Computed values

## zinc-blende ZnS (F-43m), -1% biaxial strain in the (111) plane
DFT-PBEsol results
mean atomic volume: 18.9 A^3/atom
measured: unstrained ZnS (F-43m): volume = 19.84 Å³/atom (diffraction)

## monoclinic GeSi₇ (C2/m)
DFT-PBEsol results
mean atomic volume: 20.4 A^3/atom

## CoAuAs4 (C2/m)
WC results
density of electronic states g(E) within roughly 0.2 eV on either side of the Fermi level: 0.538 states/eV per atom

## orthorhombic Ni₃Pd₃Sn₂ (Pmm2)
PET-OMat-S (machine-learned potential) results
mean atomic volume: 14.8 A^3/atom

## orthorhombic TiWO₅ (Amm2), under biaxial strain of +1.5% in the (100) plane
DFT-PBE results
theoretical electronic band gap: 0.00 eV

## hexagonal GdAgGe (P6̄2m), under biaxial strain of -0.8% in the (0001) plane
DFT-PBEsol results
unit-cell edge length a: 7.027 Å
c-axis length: 4.241 Å
theoretical density: 9.278 g/cm³
mean nearest-neighbour distance: 2.782 Å
shortest Ag–neighbor distance in the first coordination shell: 2.694 Å
longest Ag–neighbour distance in the first coordination sphere: 3.326 Å
measured: unstrained GdAgGe (P-62m): a = 7.154, c = 4.237 Å (single crystal, single-crystal X-ray diffraction)

## AlGaCuS₄, ultrathin sheet
DFT-PBE results
density of electronic states g(E) within roughly 0.2 eV on either side of the Fermi level: 0.342 states/eV per atom

## rock salt YAs
DFT-PBEsol results
theoretical density: 5.730 g/cm³
mean nearest-neighbour distance: 2.874 Å
unit-cell edge length a: 5.748 Å
average nearest-neighbor distance at the 6-coordinate As site: 2.874 Å
measured: density = 5.59 g/cm³ (cubic), a = 5.786 Å (NaCl type)

## monoclinic Cr₃MnAs₄ (P2/m)
MACE-MPA-0 (machine-learned potential) results
B0: 78 GPa

## BaAuFeAs2 (F222)
PET-OMat-S (machine-learned potential) results
mean atomic volume: 23.2 A^3/atom

## hexagonal KZnInH₆ (P6̄m2)
PBE+U results
hole effective mass mh* harmonically averaged over directions: 1.047 m_e

## orthorhombic AgBiPCl (Pmn2₁)
DFT-PBEsol results
mean atomic volume: 23.2 A^3/atom

## YSc2N3 (I4/mmm), +2.4% biaxial strain in the (001) plane
PET-OMat-S (machine-learned potential) results
E_strain: 15.75 meV atom⁻¹
⟨σ∥⟩ (tension positive): 7.837 GPa

## cubic perovskite CsGeI₃
DFT (LDA) results
remark: doubtful: differences from other cells or methods may come from unequal k-meshes, smearings or other settings
mean atomic volume: 39.3 A^3/atom
measured: CsGeI3 (R3m): volume = 42.79 Å³/atom (293 K, diffraction)

## tetragonal Li₄SrSe₂I₂ (P4/mmm), +2% uniaxial deformation along [110]
RPBE results
theoretical direct band gap: 2.493 eV

## trigonal Al₃P₂As (P3m1)
DFT (LDA) results
B0: 85 GPa

## trigonal Hf₂SSe₂Te (P3m1), P = 0.5 GPa
PBE+D3(BJ) results
(V − V0)/V0: -1.419 %

## orthorhombic ZrTi₃S₈ (C222)
SevenNet-l3i5 (machine-learned potential) results
mean atomic volume: 20.5 A^3/atom

## tetragonal MgHg₄S₅ (I4̄), -3% uniaxial deformation along [110]
DFT-PBEsol results
E_strain: 2.434 meV atom⁻¹
uniaxial stress (+ tensile, − compressive): -0.979 GPa

## orthorhombic PtCo₃Si₄ (Amm2), under biaxial strain of +0.5% in the (010) plane
DFT-PBEsol results
unit-cell edge length a: 3.449 Å
length of lattice vector b: 5.618 Å
c-axis length: 9.738 Å
theoretical density: 8.524 g/cm³
mean nearest-neighbour distance: 2.341 Å
shortest Co–neighbor distance in the first coordination shell: 2.307 Å

## hexagonal InTe (P6₃/mmc)
DFT (LDA) results
remark: doubtful: the gap is so narrow that the bands may be crossed or inverted
theoretical direct band gap: 0.137 eV
measured: InTe (P63/mmc): band gap = 2.1 eV (film, 1 layer, scanning tunnelling spectroscopy)

## rhombohedral NbZrCN (R3m), P = 2.5 GPa
DFT-PBE results
(V − V0)/V0: -0.922 %

## orthorhombic FePtNi₆ (Cmcm)
rVV10 results
remark: doubtful: it includes the strain energy of another functional's geometry
formation energy: -0.02 eV atom⁻¹

## hexagonal Ni₃Al (P6̄m2)
DFT-PBEsol results
theoretical density: 7.524 g/cm³
mean nearest-neighbour distance: 2.434 Å
unit-cell edge length a: 2.582 Å
c-axis length: 7.761 Å
average nearest-neighbor distance at the 12-coordinate Ni site: 2.519 Å
measured: Ni3Al (Pm-3m): density = 7.5 g/cm³

## Sr2ZrTiO6 (Amm2)
DFT (r2SCAN) results
hole effective mass mh* harmonically averaged over directions: 1.411 m_e

## CsCl-type TlI (Pm-3m)
PW91 results
remark: doubtful
hole effective mass mh* harmonically averaged over directions: 0.510 m_e

## trigonal BiLuO₃ (P3m1)
MACE-MPA-0 (machine-learned potential) results
formation energy: -2.51 eV atom⁻¹

## trigonal Si₆CGe₅ (P3m1)
DFT-PBE results
theoretical electronic band gap: 0.00 eV

## AuAg2Sn (Fm-3m)
PET-MAD-S 1.6 (machine-learned potential) results
remark: doubtful: the cell is unstable against strain in DFT
C11: 75.59 GPa
C12: 92.49 GPa
C44: 35.43 GPa

## trigonal InGa₂As₂Sb (P3m1)
PBEsol+D3(BJ) results
theoretical electronic band gap: 0.00 eV

## tetragonal HfSe₂ (P4₂/nmc)
DFT-PBE results
remark: without LO-TO splitting
top zone-centre optical mode: 228 cm-1

## Al3PAs2 (P3m1), on the lattice of Ga3PAs2
DFT-PBEsol results
remark: without LO-TO splitting
top zone-centre optical mode: 433 cm-1